AlNZr3 (Cmcm); DFT (LDA); D(E) averaged from about 0.4 eV below to about 0.4 eV above EF 0.622 states/eV per atom
C8Hf3NbTa4 (Cm), P_C center (site 2 of 8), site fraction 1/24; BEEF-vdW (remark: doubtful: it includes the strain energy of another functional's geometry); substitutional energy 1.2 eV
Mo3Nb2Ta (P4/mmm); r2SCAN+SOC; calculated electronic band gap 0.0 eV
Ge2PdRhSr (I-4m2), Ge_Pd^{0} center, 25-atom supercell; DFT (LDA); D(E) averaged from about 0.4 eV below to about 0.4 eV above EF 0.541 states/eV per atom
CdHg5Te6 (P1), V_Te^{0} center (site 1 of 6), 24-atom supercell; M06; calculated max. energy gap near EF 1.218 eV; calculated HOMO-LUMO gap 1.218 eV
Hf5InRu4 (P4/mmm), (110) surface plane, 6.7 Å thick film; r2SCAN+SOC; D(E) averaged from about 0.2 eV below to about 0.2 eV above EF 0.793 states/eV per atom
ordered Mg0.5Cd0.5Se0.25Te0.75 (Pmm2), V_Cd^{0} center (next to 2 Se and 2 Te), 32-atom supercell; BLYP+D3(BJ); total spin magnetic moment of the cell 0.000 μ_B; maximum atom-resolved spin moment 0.000 μ_B
Sc3Zr (Pmmn); DFT-r2SCAN; atomic volume 24 Å3/atom
CdZn4O5 (I-4), (100) surface, 14.7 Å film; HSE03; ionization potential (IP) 6.6 eV
Ba5Nb4O15 (P-3m1); r2SCAN0; calculated electronic band gap 5.3 eV [measured: band gap 3.59 eV (powder, UV-vis diffuse reflectance)]
Sn3Si5 (P3m1), Al substituting for Sn (next to 3 Si and 1 Sn), 16.7% Al; DFT (LDA); D(E) averaged from about 0.4 eV below to about 0.4 eV above EF 0.197 states/eV per atom
ordered In0.8Al0.2P0.6Sb0.4 (I-4m2), (100) surface plane, 4.3 Å thick film; r2SCAN+D3(BJ)-ATM; electron affinity χ 3.7 eV
Au17FeTi9 (I4mm); DFT-PBEsol; D(E) averaged from about 0.4 eV below to about 0.4 eV above EF 0.541 states/eV per atom
Ga2NiZr6 (P-62m), V_Zr^{0} center (14-fold site), supercell size: 27 atoms, reference: pure elements; TM (remark: doubtful: it includes the strain energy of another functional's geometry); formation energy 3.3 eV
HfSnPtSe6 (R3), sheet, 2 layers; HSE06+D3(BJ); ionization potential (IP) 6.2 eV
CoLaSi3 (I4mm), (100) surface plane, 6.2 Å thick film; DFT-r2SCAN; work function φ 3.9 eV
ordered InSe0.5S0.5 (P63mc), V_In^{0} center (site 2 of 4), 48-atom supercell; r2SCAN+D3(BJ) (remark: doubtful); total spin magnetic moment of the cell 1 μ_B; maximum atom-resolved spin moment 0.237 μ_B
AgAlMg2S4 (I-42m); HSEsol; calculated max. energy gap near EF 3.521 eV; calculated HOMO-LUMO gap 3.521 eV
Al2SnSe (I-42d); DFT-r2SCAN; heat of formation -0.3 eV atom⁻¹
InGa5N5Sb (P3m1), neutral F interstitial, 36-atom cell, from the pure elements; r2SCAN+SOC (remark: doubtful: it includes the strain energy of another functional's geometry); formation energy -3.9 eV
AlIn2PdRh2Zr3 (Amm2); DFT-PBEsol; D(E) averaged from about 0.4 eV below to about 0.4 eV above EF 0.506 states/eV per atom; largest normal-mode wavenumber at the simulation cell's Brillouin-zone center 332.9 cm-1; Zr3Rh2PdAl3–Zr3Rh2PdIn3 mixing energy (P-62m endmembers as reference) -8.832 meV per atom
MoNi3 (P63/mmc), (10-10) surface, 8.7 Å film; DFT-HSE06; calculated electronic band gap 0.0 eV
HfSiTi (Pnma), (010) surface plane, 5.5 Å thick film; DFT-r2SCAN; surface formation energy 2.3 J/m^2
Mo2S2SeTe (P-6m2); r2SCAN+D3(BJ); lattice parameter along the a axis 3.285 angstrom; cell length c 26.00 angstrom